DFT results

KO in Cmce, +1.5% uniaxial deformation along [100]
functional: PET-MAD-S 1.6+D3(BJ) (machine-learned potential)
volume per atom: 18.4 Å3/atom
measured: unstrained KO (Cmce): volume 19.10 Å³/atom (diffraction)

Ag<sub>2</sub>CdSnTe<sub>4</sub> in I-42m, +1% uniaxial deformation along [001]
functional: PET-OMat-S (machine-learned potential)
volume per atom: 35.0 Å3/atom

FeNi<sub>3</sub> in I4/mmm
functional: PBEsol
volume per atom: 10.6 Å3/atom
measured: FeNi3 (Pm-3m): volume 11.14 Å³/atom (diffraction)

TaNb<sub>3</sub>S<sub>5</sub>Te<sub>3</sub> in P3m1
functional: r2SCAN+D3(BJ)
volume per atom: 22.1 Å3/atom

ZrCoGe in Pnma, -2% uniaxial deformation along [010]
functional: HSE06
volume per atom: 15.1 Å3/atom

RbLiSe in P4/nmm, -2.4% uniaxial deformation along [100]
functional: rev-vdW-DF2
volume per atom: 26.5 Å3/atom

CuSnSb<sub>2</sub> in I-42d, under biaxial strain of +0.75% in the (001) plane
functional: SevenNet-l3i5 (machine-learned potential)
volume per atom: 30.0 Å3/atom

CrSnO<sub>2</sub> in P6<sub>3</sub>/mmc, ferromagnetic alignment
functional: PBEsol
volume per atom: 13.1 Å3/atom

Ta<sub>2</sub>Ag<sub>9</sub>Ni in P4/mmm
functional: SevenNet-0 (machine-learned potential)
remark: doubtful: it relaxed to a cell whose proportions differ from the given one's by over 8%
volume per atom: 17.6 Å3/atom

GdRh<sub>3</sub>Pd<sub>2</sub> in P6<sub>3</sub>22
functional: PBE+U
volume per atom: 16.4 Å3/atom

Fe<sub>3</sub>CoPtNi<sub>7</sub> in Pmmm
functional: PBEsol
volume per atom: 11.1 Å3/atom

CaBi<sub>2</sub>S<sub>4</sub> in R-3m
functional: PET-MAD-S 1.6+D3(BJ) (machine-learned potential)
volume per atom: 25.2 Å3/atom

Mo<sub>4</sub>Ag in I4/m
functional: HSE06
volume per atom: 15.8 Å3/atom

Ta6WMo5 in Immm
functional: HSEsol
volume per atom: 16.2 Å3/atom

In<sub>3</sub>Ga<sub>3</sub>P<sub>2</sub>As<sub>4</sub> in P3m1, under biaxial strain of +1.6% in the (11-20) plane
functional: PET-OMAD-S (machine-learned potential)
volume per atom: 25.1 Å3/atom

Ge<sub>2</sub>S<sub>3</sub>H<sub>2</sub> in R-3, at p = 3 GPa
functional: MACE-MPA-0+D3(BJ) (machine-learned potential)
volume per atom: 17.3 Å3/atom